Simulation summary

We ran r²SCAN on F8OW2 (C2/m, monoclinic) and found that its computed largest energy gap near the Fermi level is 4.571 eV and its computed energy gap between occupied and unoccupied states is 0.173 eV.
When a neutral Sn vacancy in K2CaSnO4 (P2/m) (32-atom cell) is calculated with r²SCAN, the computed largest energy gap near the Fermi level is 2.519 eV and the computed energy gap between occupied and unoccupied states is 0.000 eV.
We ran B3LYP on a neutral sulfur monovacancy (site 3 of 4) in S4SeTeZn6 (Cm, monoclinic) (36 atoms per supercell) and found that its computed largest energy gap near the Fermi level is 2.183 eV and its computed energy gap between occupied and unoccupied states is 2.183 eV.
When As substituting for Bi (next to 1 Sb and 5 Se) in Bi3SbSe3 (P21/m) (1 in 12) is calculated with DSH (remark: doubtful: the cells may differ in a second way, such as a distortion that only some of them made, so their differences needn't come from the stated change), the computed largest energy gap near the Fermi level is 0.783 eV and the computed energy gap between occupied and unoccupied states is 0.783 eV.
When a phosphorus dopant on a selenium site in CsNa2SbSe4 (I-42m, tetragonal) (1-in-16 replacement) is calculated with r²SCAN, the computed largest energy gap near the Fermi level is 0.841 eV and the computed energy gap between occupied and unoccupied states is 0.841 eV.
When an iodine dopant on a bromine site in BaBrHO (Pnma, orthorhombic) (1-in-8 replacement) is calculated with HSE06, the computed largest energy gap near the Fermi level is 5.489 eV and the computed energy gap between occupied and unoccupied states is 5.489 eV.
When an arsenic dopant on a sulfur site in ordered W0.5Mo0.5S0.5Se1.5 (R3m, rhombohedral) (1-in-4 replacement) is calculated with PBEsol, the computed largest energy gap near the Fermi level is 0.561 eV and the computed energy gap between occupied and unoccupied states is 0.000 eV.
When a neutral magnesium antisite on the cadmium site (site 2 of 5) in Cd5HgMgTe7 (P1, triclinic) (28 atoms per supercell) is calculated with GW (G₀W₀@r²SCAN), the computed largest energy gap near the Fermi level is 1.612 eV and the computed energy gap between occupied and unoccupied states is 1.612 eV.
We ran SCAN on an arsenic dopant on an antimony site (next to 3 Se and 3 Te) in Sb2Se2Te (R3m, rhombohedral) (1-in-14 replacement) and found that its computed largest energy gap near the Fermi level is 0.393 eV and its computed energy gap between occupied and unoccupied states is 0.393 eV.
Experiment gives undoped B (phase not stated) a band gap of 1.55 eV (298 K). When a substitutional platinum dopant (7-fold site) in alpha-elemental boron (R-3m, rhombohedral) (1-in-48 replacement) is calculated with HSE06, the computed largest energy gap near the Fermi level is 0.976 eV and the computed energy gap between occupied and unoccupied states is 0.000 eV.
In the lab, undoped MgSiO3 (enstatite, Pbca) shows a band gap of 8.8 eV (300 K, normal-incidence specular reflectance). We ran HSE06 on a selenium dopant on a silicon site in magnesium metasilicate post-perovskite (Cmcm, orthorhombic) (16.7% Se doping) and found that its computed largest energy gap near the Fermi level is 3.975 eV and its computed energy gap between occupied and unoccupied states is 3.975 eV.
We ran LDA on a phosphorus dopant on a nitrogen site (next to 3 Ga and 3 Sc) in Ga2InN6Sc3 (Pm, monoclinic) (1-in-12 replacement) and found that its computed largest energy gap near the Fermi level is 0.544 eV and its computed energy gap between occupied and unoccupied states is 0.544 eV.
We ran HSE06 on a neutral copper monovacancy in ordered Ba0.5Sr0.5CuSF (P4mm, tetragonal) (32 atoms per supercell) and found that its computed largest energy gap near the Fermi level is 2.904 eV and its computed energy gap between occupied and unoccupied states is 0.000 eV.
When F6Ni3O6Sb4 (I-43m, cubic) is calculated with HISS (remark: not the ground state), the computed largest energy gap near the Fermi level is 4.948 eV, the computed energy gap between occupied and unoccupied states is 4.948 eV and the maximum atom-resolved spin moment is 1.817 μ_B.
When InAs (F-43m) is measured, the band gap is 0.36 eV (cubic, 300 K). When indium monoarsenide (InAs) is calculated with HSEsol, the computed largest energy gap near the Fermi level is 0.426 eV and the computed energy gap between occupied and unoccupied states is 0.426 eV.
When B2CaGeO6 (R-3, rhombohedral) is calculated with MS-PBEl, the computed largest energy gap near the Fermi level is 5.257 eV and the computed energy gap between occupied and unoccupied states is 5.257 eV.
We ran r²SCAN+D3(BJ)-ATM on Ga2HgSe3Te (P1, triclinic) and found that its computed largest energy gap near the Fermi level is 1.200 eV and its computed energy gap between occupied and unoccupied states is 1.200 eV.
When a lead dopant on an indium site in ordered In0.5Al0.5S (Pnma, orthorhombic) (12.5% Pb doping) is calculated with HSE06, the computed largest energy gap near the Fermi level is 0.859 eV and the computed energy gap between occupied and unoccupied states is 0.000 eV.
In the lab, BrNZn2 (Pna21) shows a band gap of 3.28 eV. When BrNZn2 (Pna21, orthorhombic) is calculated with HSE06, the computed largest energy gap near the Fermi level is 3.393 eV and the computed energy gap between occupied and unoccupied states is 3.393 eV.
When Bi substituting for Hg in HgZn3O4 (Pmn21) (1 in 4) is calculated with HSE06, the computed largest energy gap near the Fermi level is 1.385 eV and the computed energy gap between occupied and unoccupied states is 0.000 eV.
We ran B1WC on P substituting for Sb (site 2 of 3) in In2Al3Sb5 (I-4m2) (1 in 15) and found that its computed largest energy gap near the Fermi level is 1.278 eV and its computed energy gap between occupied and unoccupied states is 1.278 eV.
We ran HSE06 on a neutral nitrogen monovacancy (site 1 of 2) in In3NP2 (Cm, monoclinic) (36 atoms per supercell) and found that its computed largest energy gap near the Fermi level is 0.379 eV and its computed energy gap between occupied and unoccupied states is 0.000 eV.
When a neutral manganese monovacancy in ClHMnO (Cmc21, orthorhombic) (32 atoms per supercell) is calculated with HISS, the computed largest energy gap near the Fermi level is 1.980 eV, the computed energy gap between occupied and unoccupied states is 1.966 eV, the net μ_spin per cell is 5 μ_B and the maximum atom-resolved spin moment is 4.475 μ_B.
In the lab, undoped SiSe2 (phase not stated) shows a band gap of 2.4 eV. When a copper dopant on a silicon site in orthorhombic silicon(IV) selenide (1-in-12 replacement) is calculated with HSE06+D3, the computed largest energy gap near the Fermi level is 1.693 eV, the net μ_spin per cell is 1 μ_B and the maximum atom-resolved spin moment is 0.144 μ_B.